PBEsol gives Mg3ZnO4 [Pmm2] ((001) plane strained biaxially by +3%) (remark: without LO-TO splitting) a highest phonon wavenumber at q = 0 (without LO–TO splitting) of 542 1/cm.

LDA gives 1T-HfS2 [P-3m1] (at 4 GPa) a mean atomic volume of 19.1 Å³ per atom.

HSE06 predicts that Fr2BaPbF6 [R3] has a maximum phonon frequency at Γ (simulation cell) of 390.2 1/cm and an E_mix (ref. FrPbF3 and FrBaF3, both R3c) of 3.972 meV atom⁻¹.

r2SCAN predicts that wurtzite SiGe [P63mc] (remark: without LO-TO splitting) has a highest phonon wavenumber at q = 0 (without LO–TO splitting) of 413 1/cm. In experiments on Si0.5Ge0.5 (diamond-type random alloy, Fd-3m), the highest zone-centre phonon is 490 cm⁻¹ (film, 300 K, Raman scattering).

HSE06 predicts that InSnSb [F-43m] has a DOS within ~0.2 eV of EF of 0.604 states/eV per atom and an average Fermi velocity of 10.35 10⁵ m/s.

PBEsol predicts that CaY2SnO6 [R3] (remark: without LO-TO splitting) has a highest phonon wavenumber at q = 0 (without LO–TO splitting) of 584 1/cm.

r2SCAN+D4 gives In3GaPSb3 [Pm] (+1.5% [001]/[010] shear strain) a theoretical E_gap of 0.00 eV.

HISS gives TaGeSe2 [P-6m2] a K0 of 74 GPa.